DFT results

Within HSEsol, AlBiO6Te (space group P-31c) is found to have a volume of 12.2 Å^3/atom.
calcium dioxide (space group I4/mcm) was studied in r2SCAN+rVV10, where its volume equals 11.3 Å^3/atom.
Within r²SCAN, BiHf17O48Ti6 (space group Cm) is found to have a volume of 11.0 Å^3/atom.
Within r²SCAN, Al2CNb2 (space group P-3m1) is found to have a volume of 15.1 Å^3/atom.
Within r²SCAN, BiNaO6PrSc (space group Pc) is found to have a volume of 13.2 Å^3/atom.
Zr3TeO8 (space group P-1) was studied in r²SCAN, where its volume equals 12.4 Å^3/atom.
GeSi (space group P-6m2) was studied in r2SCAN+rVV10, where its volume equals 21.2 Å^3/atom.
Within r²SCAN, Cs3CuO6Ti2 (space group P1) is found to have a volume of 23.4 Å^3/atom.
Experimentally, RhSb (Pnma) has a volume of 18.26 Å³/atom (diffraction). Within r²SCAN, RhSb (space group Pnma) is found to have a volume of 18.6 Å^3/atom.
Within vdW-DF-cx, K2La2Se3 (space group R-3m) is found to have a volume of 35.2 Å^3/atom.
Ba2CuGa (space group P63/mmc) was studied in rev-vdW-DF2, where its volume equals 36.8 Å^3/atom.
AlB4 (space group Pnma) was studied in r²SCAN, where its volume equals 8.7 Å^3/atom.